Calculated properties

Pt2Au (Fd-3m)
functional: r²SCAN+SOC
volume per atom: 17 Å³ per atom

ScPdCu3Ni (R3m), +0.5% equibiaxial strain in (0001)
functional: PET-OMat-S (machine-learned potential)
volume per atom: 14 Å³ per atom

Ca8Rh (Fm-3m)
functional: r²SCAN
volume per atom: 39 Å³ per atom

Sb4TeSe3Cl4 (P3m1)
functional: r²SCAN+D3(BJ)
volume per atom: 29 Å³ per atom

Ta2Al3Ti2 (R-3m)
functional: HSE06
volume per atom: 16 Å³ per atom

WMoRu5Ag (Amm2), +2.4% equibiaxial strain in (001)
functional: r²SCAN
volume per atom: 15 Å³ per atom

In4N2PAs (Pmm2), at 4.5 GPa
functional: PBEsol
volume per atom: 20 Å³ per atom

Ag2CuGeSe2Te2 (P1)
functional: PET-MAD-S 1.6 (machine-learned potential)
volume per atom: 27 Å³ per atom

Hg7Se5Te2 (R3m), -1.5% equibiaxial strain in (0001)
functional: PET-OMAD-S+D3(BJ) (machine-learned potential)
volume per atom: 29 Å³ per atom

TiCoNi2 (P4/mmm)
functional: WC
volume per atom: 11 Å³ per atom

Au7Mn2 (P-31m)
functional: SevenNet-l3i5 (machine-learned potential)
remark: not the ground state
volume per atom: 17 Å³ per atom

Ti4FeCu3 (P4/mmm)
functional: r²SCAN
remark: doubtful
volume per atom: 14 Å³ per atom

C28H22O2S4 (P2_1/c), at 3 GPa
functional: r²SCAN+D3(BJ)
volume per atom: 9 Å³ per atom
expt.: C28H22O2S4 (P21/c) at ambient pressure: volume = 10.96 Å³/atom (173 K, diffraction)

BaMgAg2V2O8 (P-3), -1.6% uniaxial strain along [0001]
functional: PBEsol
volume per atom: 13 Å³ per atom

GaCdBi2 (Fm-3m)
functional: r²SCAN
volume per atom: 27 Å³ per atom

TaNi2B4 (Immm), at 1.5 GPa
functional: HSE06
volume per atom: 8 Å³ per atom